Simulation summary

With r²SCAN, we obtain for ScHf3Ni4 (Pm) an intraband plasma frequency of 3.10 eV, a square root of the mean-square Fermi velocity of 3.02 ×10⁵ m/s, a λ × ρ0 of 16.9 ×10⁻¹⁶ Ω m², a lowest plasma frequency ωp of 2.95 eV, a ħω_p (max) of 3.23 eV and a product of bulk resistivity and mean free path (ρ0λ) along the optimal axis of 14.5 ×10⁻¹⁶ Ω m².

With HSE, we obtain for CuMnWO6 (P4_2nm) a largest absolute integrated magnetization in any Mn atomic sphere of 2.65 μB and a largest absolute integrated magnetization in any Cu atomic sphere of 0.79 μB.

Calculations on C9H11CdCl2NO6 (P-1) with r2SCAN+rVV10 yield a mean atomic volume of 11 Å³/atom. When it is measured, the volume is 11.44 Å³/atom (300 K, diffraction).

Calculations on Ca2PdAu3Al4 (P-4m2) with r²SCAN yield a stiffness matrix element C11 of 123 GPa, a stiffness matrix element C12 of 50.8 GPa, a stiffness matrix element C13 of 88.5 GPa, a stiffness matrix element C33 of 118 GPa, a stiffness matrix element C44 of 31.9 GPa and a stiffness matrix element C66 of 23.6 GPa.

Calculations on VCr2Ru5 (Fmm2) with r²SCAN yield a nearest-neighbour Cr–Ru distance of 2.59 Å and a nearest-neighbour V–Ru distance of 2.61 Å.

Calculations on CuAu3GaAl (P2_1/m) with r²SCAN yield a spectral reflectance R(λ) at 450 nm of 66 %, a spectral reflectance R(λ) at 550 nm of 70 %, a spectral reflectance R(λ) at 633 nm of 74 % and a spectral reflectance R(λ) at 650 nm of 74 %.

With r²SCAN, we obtain for ScRhZn (P-62m) a spectral reflectance R(λ) at 450 nm of 53 %, a spectral reflectance R(λ) at 550 nm of 46 %, a spectral reflectance R(λ) at 633 nm of 46 % and a spectral reflectance R(λ) at 650 nm of 49 %.

Calculations on CsAgOsBr6 (P312) with r2SCAN+rVV10 shifted to the HSE06 gap yield a refractive index at 589 nm (E ⊥ c) of 1.52 and a refractive index for 589 nm light polarised parallel to the c-axis of 1.96.

With r²SCAN, we obtain for Y3BC3 (Cmcm) a 4d-projected electron count per Y site in the occupied bands of 1.8, a 2p-projected electron count per B site in the occupied bands of 2.3, a 2p-projected electron count per C site in the occupied bands of 3.4 and an EF-referenced center of mass of the occupied C 2p partial DOS of -2.56 eV.

With r²SCAN, we obtain for Sr3Pd8In (R3m) a Re(ε) at 633 nm of -6.5 and an ε2 at 633 nm of 18.

Calculations on Sc3RhB7 (Cmcm) with r²SCAN yield a mean atomic volume of 10 Å³/atom.

Calculations on MgPdCu4 (F-43m) with r²SCAN yield a mean Bader charge on magnesium atoms of 1.62 e, a mean Bader charge on palladium atoms of -0.65 e and a mean Bader charge on copper atoms of -0.24 e.

With r2SCAN+rVV10, we obtain for TlCaBr3 (Cmcm) an energy above the convex hull of 0.0 meV atom⁻¹, an energy of cohesion of 3.59 eV per atom, a ρ_calc of 5.07 g/cc and a heat of formation with spin-orbit effects included of -1.747 eV per atom.

With r2SCAN+rVV10 shifted to the HSE06 gap, we obtain for CaTcCl6 (C2/m) a long-wavelength refractive index of 1.85, a clamped-ion dielectric permittivity ε(∞) of 3.44, a n at 589 nm of 1.92, a zero-frequency electronic birefringence Δn(0) of 0.070, a birefringence value (Δn) at λ = 589 nm of 0.074 and a V-number of 15.

With r²SCAN, we obtain for Ca2AlO3F (P4/nmm) an E_form of -3.5 eV per atom.

With r²SCAN, we obtain for Nb3Mo4 (R-3) a shortest Mo–Mo distance of 2.76 Å and a nearest-neighbour Nb–Mo distance of 2.77 Å.